Formula & Symmetry & System & observed & Functional & Calculated minimum direct band gap [eV] \\
\hline
Rb2LaLuS4 & C2/m & - & - & HSE06@PBE & 3.475 \\
cubic Cs2PbGeBr6 & Fm-3m & - & - & r²SCAN & 1.363 \\
GeC2O6 & C222 & - & - & r²SCAN & 4.992 \\
Li2Bi2Se3S & Imm2 & - & - & HSE06@PBE & 0.916 \\
trigonal ScIn3N4 & P3m1 & - & - & PBE0 & 2.200 \\
monoclinic Sc4In3YN8 & Pm & - & - & r²SCAN & 1.410 \\
tetragonal BaPbZrHfO6 & I-4 & - & - & HSE06@PBE & 5.067 \\
rocksalt LiI & - & - & band gap = 6.1 eV (rock salt, mostly low-temperature values) & GW (G0W0@LDA) & 6.166 \\
trigonal CdZn3S4 & P3m1 & - & Cd0.25Zn0.75S (alloy, P63mc): band gap = 3.2 eV (film, optical absorption) & revPBE+D3(BJ) & 1.630 \\
rhombohedral Li2TaNbO6 & R3 & uniaxially strained by +3.6% along [0001] & - & HSE06@PBE & 5.431 \\
4H-SiC & - & (0001) in-plane biaxial strain of -0.5% & unstrained SiC (3C, F-43m): smallest direct gap = 6.0 eV (298 K) & GFN1-xTB (tight binding) & 3.107 \\
rhombohedral Sc3InAlN5 & R3m & - & - & PBEsol & 1.597 \\